Within DFT-PBEsol, a (001) thin film of MnYGe (about 14 Å thick (on the ordered crystal's own axes)) is found to have a density of states within about 0.2 eV of the Fermi level of 0.564 states/eV per atom, a spin polarisation near the Fermi level of -51.77 % and a largest spin moment on one atom of 2.092 μB.
A (112̄0) thin film of BiSr₂I (about 10 Å thick (on the ordered crystal's own axes)) was studied in BLYP, where its ionization potential equals 2.86 eV.
Pb substituting for Ga in BaAgGaGe2 (space group I-4m2) (1 in 5) was studied in MACE-MPA-0 (machine-learned potential), where its substitution energy equals 0.50 eV.
monoclinic Ag₄YMg₈ (space group C2/m) was studied in rev-vdW-DF2, where its density of states within about 0.4 eV of the Fermi level equals 0.503 states/eV per atom.
Ge_As (next to 4 In) in triclinic ordered In₀.₇₅Ga₀.₂₅P₀.₂₅As₀.₇₅ (space group P1) (1 in 12) was studied in DFT-PBEsol, where its substitution energy equals 1.24 eV.
Neutral Cu_Al in tetragonal Al₂CuCr (space group P4/mmm) (32-atom cell) was studied in HSEsol, where its density of states within about 0.4 eV of the Fermi level equals 0.325 states/eV per atom, its spin polarisation near the Fermi level equals 10.46 %, its net spin moment of the cell equals 25.78 μB and its largest spin moment on one atom equals 3.345 μB.
Within DFT-r2SCAN, the (101) face of tetragonal BiZr₂O₂ (space group I4/mmm) (3.5 Å film) is found to have a work function of 3.07 eV.
Within DFT-PBEsol, triclinic ordered In₀.₂₅Al₀.₇₅Sb₀.₇₅As₀.₂₅ (space group P1) is found to have a formation energy of -0.15 eV/atom.
Within DFT-HSE06, rhombohedral MgBaSe₂O₈ (space group R3̄) (remark: doubtful) is found to have a hole mass (harmonic mean over directions) of 2.711 m_e.
Within DFT-HSE06, W substituting for Nb in Cu3Nb2O8 (space group P-1) (1 in 4) (remark: not the ground state; doubtful) is found to have a calculated widest gap near the Fermi level of 2.134 eV. Experimentally, Cu3Nb2O8 (P-1) has a band gap of 2.5 eV (film, 145 nm, 295 K, UV-vis absorption edge).
Pb_Mg (site 3 of 3) in tetragonal Ir₄NbMg₃ (space group P4/mmm) (1 in 12) was studied in DFT-HSE06, where its density of states within about 0.4 eV of the Fermi level equals 0.144 states/eV per atom.
tetragonal ordered TiCoCuGa₀.₅Al₀.₅ (space group P4̄m2) was studied in BEEF-vdW, where its density of states within about 0.4 eV of the Fermi level equals 0.778 states/eV per atom.
S_P in tetragonal ordered GaP₀.₂₅As₀.₂₅Sb₀.₅ (space group I4̄) (1 in 4) was studied in DFT-PBEsol, where its calculated widest gap near the Fermi level equals 0.279 eV and its calculated gap between filled and empty levels equals 0.000 eV.
Within DFT-PBEsol, neutral V_Ni (next to 2 Au and 10 Ni) in tetragonal AuNi₈ (space group I4/mmm) (27-atom cell) is found to have a mean outward shift of the defect site's first shell of neighbours of -0.022 Å and a largest shift of a host atom of 0.125 Å.
The (001) surface of BaCu2Se2 (space group Pnma) (5.3 Å film) was studied in DFT-HSE06 (remark: doubtful: it includes the strain energy of another functional's geometry), where its surface energy equals 0.63 J/m2.
orthorhombic IrSr₂Ge (space group Amm2) was studied in BLYP (remark: doubtful: it includes the strain energy of another functional's geometry), where its formation energy equals -0.62 eV/atom.
Within DFT-HSE06, cubic Be₇MgC₄ (space group P4̄3m) is found to have a formation energy of -0.07 eV/atom.
A sheet of MoO2Cl2 (space group Pmc21) (1 layer) was studied in rVV10, where its ionization potential equals 8.15 eV.
Within DFT (LDA), neutral Sc_Sn in tetragonal SnSc₂Mg (space group P4/mmm) (32-atom cell) is found to have a density of states within about 0.4 eV of the Fermi level of 1.040 states/eV per atom.
trigonal Ir₂LaMgGe₂ (space group P3̄m1) was studied in DFT-PBEsol, where its density of states within about 0.2 eV of the Fermi level equals 0.669 states/eV per atom.
Within DFT-HSE06, the (100) face of tetragonal EuLi₂GeS₄ (space group I4̄2m) (9.7 Å film) (remark: doubtful: it includes the strain energy of another functional's geometry) is found to have a surface energy of 0.41 J/m2.
tetragonal In₂PdRhLa (space group P4/nmm) was studied in OFR2 (remark: doubtful: it includes the strain energy of another functional's geometry), where its formation energy equals -0.65 eV/atom.
Zn6Te5S (space group P31m) was studied in Stillinger-Weber (force field), where its volume equals 26.8 Å³/atom.
tetragonal ZnRh₂Mg₂ (space group P4/mbm) was studied in DFT-PBEsol (remark: without LO-TO splitting), where its highest zone-center phonon equals 322 cm-1.
Within DFT-HSE06, N_O in tetragonal YLaSbO₂ (space group I4mm) (1 in 10) is found to have a density of states within about 0.4 eV of the Fermi level of 0.141 states/eV per atom.
tetragonal NiPd₃Co₂Fe₆ (space group P4mm) was studied in PBEsol+DMFT, where its largest lasting moment of a d shell in the paramagnet equals 2.723 μB and its largest instantaneous moment of a d shell equals 2.886 μB.
The (11-20) surface of Fe2Co2Ni (space group R3m) (3.7 Å film) was studied in AM05, where its density of states within about 0.2 eV of the Fermi level equals 1.323 states/eV per atom, its spin polarisation near the Fermi level equals -68.81 % and its largest spin moment on one atom equals 3.016 μB.
Within DFT-HSE06, a (101̄0) thin film of Pt₂Fe (about 15 Å thick, with Os for the outermost Fe) is found to have a calculated band gap of 0.00 eV.
The (110) face of orthorhombic zinc metatitanate (ZnTiO₃) (space group Cmc2₁) (11.8 Å film) was studied in HISS, where its ionization potential equals 8.73 eV.
The (110) face of cubic CoFeTaTi (space group F4̄3m) (8.4 Å film) was studied in DFT-r2SCAN (remark: doubtful), where its magnetic moment equals 0.27 μB/atom.
TaSi6C7 (space group R3m) was studied in PET-OMAD-S (machine-learned potential), where its shear modulus (Hill average) equals 106.8 GPa, its Young's modulus (Hill average) equals 273.7 GPa, its elastic constant C11 equals 427.1 GPa, its elastic constant C12 equals 99.07 GPa, its elastic constant C13 equals 90.34 GPa and its elastic constant C33 equals 470.8 GPa.
Within PET-OMat-S (machine-learned potential), orthorhombic ordered Mg₀.₂Zn₀.₈Se₀.₈Te₀.₂ (space group Imm2) is found to have a lowest optical phonon at the zone centre (negative if imaginary) of 42.15 cm⁻¹.